Computed values

DFT-r2SCAN gives the (10-17) surface plane of ScNbFeAl3 (R-3m) a surface energy of 1.89 J m⁻².
DFT-r2SCAN predicts that Ba4SrO5 (I4/m) has a mass density of 5.81 g/cc, an energy relative to the most stable decomposition products of 15 meV per atom and a cohesive energy of the solid of 5.19 eV/atom.
r2SCAN+rVV10 predicts that MgGaSbTe (R3m) has an atomic volume of 31.0 A^3/atom.
DFT-r2SCAN predicts that MgCo4ZnB4 (P2/c) has a net magnetic moment μ of 0.00 Bohr magnetons per atom.
DFT-r2SCAN gives PbSiC2 (P3m1) an enthalpy of formation of 0.84 eV/atom.
r2SCAN+rVV10 predicts that K2BeTiO4 (I-4) has an enthalpy of formation of -2.73 eV/atom.
In the lab, TiTe2 (1T-CdI2 type, P-3m1) shows a work function of 5.5 eV ((001) face, very-low-energy electron diffraction). r2SCAN+D4 predicts that the (0001) surface of 1T-TiTe2 (P-3m1) has a work function Φ of 4.99 eV.
r2SCAN+D4 predicts that SbAsO4 (P21/m) has an enthalpy of formation of -1.41 eV/atom.